Benchmark for NaLiGe4O9 (Pca21)

Volume. Experiment gives 11.57 Å³/atom (diffraction). Calculations give 11.68 Å³/atom with hybrid DFT (HSE06) and 11.61 Å³/atom with DFT (r2SCAN).